Simulation summary

YPt2B2C in I4/mmm
functional: DFT-r2SCAN
electrical resistivity at 300 K: 48 μΩ cm

Ti₂PtRhCu₂Al₂ in No. 115
functional: DFT-PBEsol
electrical resistivity at 300 K: 77 μΩ cm

Ta4ZrRh in P4/mmm
functional: DFT-r2SCAN
electrical resistivity at 300 K: 42 μΩ cm

RuCuZn₂ in No. 225
functional: DFT-PBEsol
electrical resistivity at 300 K: 6 μΩ cm

beta-Ti₃Au
functional: DFT-r2SCAN
electrical resistivity at 300 K: 44 μΩ cm

Pd₅In₂Cu in No. 139
functional: DFT-PBEsol
electrical resistivity at 300 K: 10 μΩ cm

Ti₂HfZn in No. 139, on the lattice of Ti2NbZn
functional: DFT-r2SCAN
electrical resistivity at 300 K: 48 μΩ cm

TaMo₅ in No. 123
functional: DFT-r2SCAN
electrical resistivity at 300 K: 6 μΩ cm

Sr₂Zn in No. 139
functional: DFT-PBEsol
electrical resistivity at 300 K: 21 μΩ cm

Hf₂AgCu in No. 99
functional: DFT-PBEsol
electrical resistivity at 300 K: 16 μΩ cm

RuIr₂CuAl₄ in No. 99
functional: DFT-PBEsol
electrical resistivity at 300 K: 9 μΩ cm

SrRhSn in No. 129
functional: DFT-PBEsol
electrical resistivity at 300 K: 33 μΩ cm

Y₃PtAl₃Sn₂ in No. 189
functional: DFT-r2SCAN
electrical resistivity at 300 K: 57 μΩ cm

TaPt₂Ni in No. 139
functional: DFT-r2SCAN
electrical resistivity at 300 K: 10 μΩ cm

TaSiP in No. 129
functional: DFT-PBEsol
electrical resistivity at 300 K: 39 μΩ cm

Ni₆Ge₂Si in No. 189, -2% biaxial strain in the (0001) plane
functional: DFT-PBEsol
electrical resistivity at 300 K: 19 μΩ cm

MgHfPtZn in F-43m
functional: DFT-PBEsol
electrical resistivity at 300 K: 42 μΩ cm

LaTiAs₂ in No. 166
functional: DFT-PBEsol
electrical resistivity at 300 K: 34 μΩ cm

PtPd₃ in No. 25
functional: DFT-r2SCAN
electrical resistivity at 300 K: 23 μΩ cm

LaYGaZn in No. 216, on the lattice of LaYGaAl
functional: DFT-r2SCAN
electrical resistivity at 300 K: 53 μΩ cm

CrB-type CaSi, -3% uniaxial strain along [100], other dimensions held
functional: DFT-PBEsol
electrical resistivity at 300 K: 27 μΩ cm
observed: unstrained CaSi (CrB type, Cmcm): resistivity 61.8 μΩ cm (300 K, four-point van der Pauw)

NbVAl in No. 74
functional: DFT-PBEsol
electrical resistivity at 300 K: 62 μΩ cm

Ta₅VCN₂ in No. 156
functional: DFT-r2SCAN
electrical resistivity at 300 K: 42 μΩ cm

V3Mo3Ge2Si in P-62m, on the lattice of Ti3Mo3Ge2Si
functional: DFT-PBEsol
electrical resistivity at 300 K: 155 μΩ cm